DFT results

Task: estimate the PBE result for cadmium zinc telluride (Cd$_2$ZnTe$_3$) (space group I-4m2, no. 119) (ε$_{biax}$ = -3% in the (001) plane, all other strains zero).
Answer: mean nearest-neighbour (NN) spacing 2.716 Å, shortest Zn–neighbor distance in the first coordination shell 2.645 Å and distance from Zn to its farthest first-shell neighbor 2.645 Å

Q: What does r2SCAN give for yttrium scandium nitride (Y$_2$Sc$_5$N$_7$) (space group R-3m, no. 166) ((0001) biaxial strain, ε = -1.5%)?
A: The calculated minimum direct band gap is 1.072 eV.

Task: estimate the PBE result for intermetallic Zr$_2$V$_2$WRe (space group C2/m, no. 12).
Answer: electronic density of states near the Fermi level (within about 0.2 eV) 0.821 states/eV per atom

Q: What does PET-OMat-S (machine-learned potential) give for indium gallium aluminum antimonide (In$_2$GaAlSb$_4$) (space group Pm, no. 6)?
A: The θ$_D$^el is 214.6 K.

Task: estimate the MACE-MPA-0 (machine-learned potential) result for Ge$_3$Si (space group P6$_3$mc, no. 186) ((0001) biaxial strain, ε = -1.6%) (remark: without LO-TO splitting).
Answer: highest optical phonon frequency at Γ 352 cm^-1

Q: What does PBE0@PBE give for Zn$_6$SeTe$_5$ (space group P3m1, no. 156)?
A: The calculated VBM–CBM gap is 2.27 eV.

Q: What does PBE give for Ga$_3$Al$_3$P$_5$As (space group Pmm2, no. 25) (under uniaxial strain of +0.5% in the [100] direction)?
A: The cell parameter a is 3.944 Å, the lattice parameter b is 11.77 Å, the unit-cell parameter c is 5.520 Å, the density is 3.369 g cm⁻³, the mean nearest-neighbour (NN) spacing is 2.391 Å and the shortest Al–neighbor distance in the first coordination shell is 2.375 Å.

Q: What does PBE give for perovskite cesium cadmium fluoride?
A: The low-frequency dielectric constant is 10.0.

Experiment gives MgZnO2 (alloy, P63mc) a band gap of 4.5 eV (film).
Q: What does HSE06 give for magnesium zinc oxide (MgZnO$_2$) (space group Cmmm, no. 65) (initial structure: Cmmm, form 1)?
A: The calculated minimum direct band gap is 3.652 eV.

Q: What does MS2 give for titanium ruthenium iron oxide (TiRuFe$_2$O$_6$) (space group R3, no. 146) (remark: doubtful: it includes the strain energy of another functional's geometry)?
A: The heat of formation is -1.73 eV atom⁻¹.

Q: What does HSE06 give for WMoS$_2$Te$_2$ (space group P3m1, no. 156)?
A: The calculated minimum direct band gap is 1.819 eV.

Measurements on MnPd (CuAuI type, P4/mmm) find an ordered moment of 4.4 μB (for Mn, 298 K, neutron diffraction).
Task: estimate the r2SCAN result for CsCl-type MnPd (remark: not the ground state).
Answer: electronic density of states near the Fermi level (within about 0.2 eV) 0.509 states/eV per atom, electron spin polarization in an energy window around E$_F$ -46.02 % and largest atomic spin magnetic moment 4.145 μ_B

Q: What does PBEsol give for indium aluminum nitride (In$_5$AlN$_6$) (space group Cm, no. 8)?
A: The heat of formation is -0.25 eV atom⁻¹.

Q: What does BLYP give for CdSiMoO$_6$ (space group P312, no. 149) (under uniaxial strain of +1.2% in the [1-100] direction)?
A: The elastic strain energy is 0.929 meV atom⁻¹ and the tension-positive uniaxial stress is 2.006 GPa.

Q: What does PBEsol give for PbGe$_5$Si$_{10}$ (space group P1, no. 1)?
A: The density is 4.055 g cm⁻³, the mean nearest-neighbour (NN) spacing is 2.379 Å, the cell parameter a is 6.840 Å, the lattice parameter b is 7.897 Å, the unit-cell parameter c is 7.897 Å and the mean distance between the lead site and the 4 closest atoms is 2.588 Å.

Task: estimate the LAK result for CoCu (space group P-6m2) (remark: doubtful: it includes the strain energy of another functional's geometry).
Answer: heat of formation 0.14 eV atom⁻¹